{"compound": "RbPd2P2", "space_group": "P4/mmm", "method": "r2SCAN", "formation energy [eV/atom]": -0.5}
{"compound": "Si: silicon with 5 H added, structure a04b64", "method": "Our DFT code (PBEsol)", "energy from the start [eV]": 0.21}
{"compound": "Ce4B2C3N", "space_group": "Amm2", "system": "(001) surface", "method": "r²SCAN+rVV10", "surface energy [J/m2]": 1.1}
{"compound": "Sm2Bi4O9", "space_group": "P2/m", "method": "r2SCAN", "volume [Å³/atom]": 18}
{"compound": "CaAuSi", "space_group": "P-6m2", "system": "(11-22) face", "method": "r2SCAN", "surface energy [J/m2]": 0.9}
{"compound": "LiMg2Si", "space_group": "Fm-3m", "method": "PBE", "density [g/cm³]": 1.92, "energy above competing phases [meV/atom]": 145, "cohesive energy [eV/atom]": 2.33, "states at Fermi level [per eV per atom]": 0.50}
{"compound": "Na2VPN4", "space_group": "I-4", "method": "r2SCAN", "volume [Å³/atom]": 12}
{"compound": "Au(100)|NiO|NiO|MnO at +0.6% strain", "method": "VASP (PBE+U)", "work function [eV]": 3.34, "ordering energy [meV]": 49.8, "work of separation [J/m²]": 0.402}
{"compound": "ZnSe containing 10^16.89 P atoms/cm³, grown at 1000 °C and anion richness 0.31 (0 = anion-poor, 1 = anion-rich)", "method": "VASP (PBEsol)", "log10 of the holes per cm³": 16.78, "acceptor level [eV]": 0.107, "log10 of the solubility per cm³": 19.36, "supersaturation [eV]": -0.889}
{"compound": "TbScAl4", "space_group": "R-3m", "method": "r2SCAN", "density [g/cm³]": 4.52, "energy above competing phases [meV/atom]": 7, "states at Fermi level [per eV per atom]": 0.61}
{"compound": "cubic perovskite SrFeO3", "space_group": "Pm-3m", "method": "r²SCAN+U", "volume [Å³/atom]": 11}
{"compound": "TlCu4Se3", "space_group": "P4/mmm", "method": "r²SCAN+rVV10", "density [g/cm³]": 7.62, "energy above competing phases [meV/atom]": 20, "cohesive energy [eV/atom]": 3.61, "states at Fermi level [per eV per atom]": 0.33}
{"compound": "LaIr2Ga2", "space_group": "P4/nmm", "method": "LDA", "volume [Å³/atom]": 18}
{"compound": "niobium-doped WSe2 with a dopant concentration of 10^19.5 cm⁻³, annealed at 425 °C after growth at 1000 °C, an anion share of 0.3 and a hydrogen partial pressure of 10^−3.5 bar", "method": "HSE06 defect energies with mass action", "log10 of the holes per cm³": 18.65, "supersaturation [eV]": -0.883}
{"compound": "BiB3O6", "space_group": "R-3", "observed": "BiB3O6 (C2): band gap 4.55 eV (single crystal)", "method": "G0W0 with spin-orbit coupling", "theoretical band gap [eV]": 6.2}
{"compound": "Heusler Cu2ZrAl", "space_group": "Fm-3m", "method": "r2SCAN", "volume [Å³/atom]": 15}
{"compound": "ZrW2", "space_group": "Fd-3m", "system": "(111) face", "method": "PBE", "surface energy [J/m2]": 3.0}
{"compound": "beta-ZrSi", "system": "(111) face", "method": "PBE", "surface energy [J/m2]": 1.5}
{"compound": "KYSiS4", "space_group": "P21", "method": "r²SCAN+U, at the ground state's structure", "estimated depth of Eu²⁺'s 5d level below the conduction band [eV]": 0.77}
{"compound": "F on a 3-fold site next to a pair of Sc atoms in a 2.3 nm HfO2 film over a 1 nm SiO2 interfacial layer with a +0.2 V dipole layer", "method": "HSE06 trap levels in a Markov noise model with charge-sheet steps", "log10 of the telegraph noise in µV": 2.00}
{"compound": "BaGePoO6", "space_group": "P312", "method": "HSE06", "theoretical least direct gap [eV]": 3.24}
{"compound": "LiInO2", "space_group": "Pna2_1", "method": "r²SCAN+rVV10", "electron effective mass [m_e]": 0.36}
{"compound": "BiCuOSe", "space_group": "P4/nmm", "observed": "density 8.9 g/cm³ (ZrCuSiAs type, 298 K, theoretical density from lattice parameters)", "method": "r2SCAN", "density [g/cm³]": 8.81, "energy above competing phases [meV/atom]": -8, "cohesive energy [eV/atom]": 3.61}
{"compound": "RhCuGa2", "space_group": "Cmme", "system": "(111) surface", "method": "r2SCAN", "surface energy [J/m2]": 1.3}